Computed values

optB86b-vdW gives AlNi$_7$ in Fm-3m, no. 225 a calculated VBM–CBM gap of 0.00 eV. DFT (PBEsol) gives paramelaconite (Cu$_4$O$_3$) ([100] axis strained uniaxially by -0.75%) a calculated VBM–CBM gap of 0.00 eV. Experiment gives Cu4O3 (I41/amd) an optical gap of 1.37 eV (the onset of strong absorption, above a weaker tail, at room temperature, by optical absorption, on a film). DSH predicts that C$_8$H$_{10}$ in P2$_1$/c, no. 14 (P = 4 GPa) has a calculated VBM–CBM gap of 6.26 eV. mBJ gives Cd$_3$Be$_2$SSe$_4$ in I-4m2, no. 119 ((001) in-plane biaxial strain of -3%) a calculated VBM–CBM gap of 2.00 eV.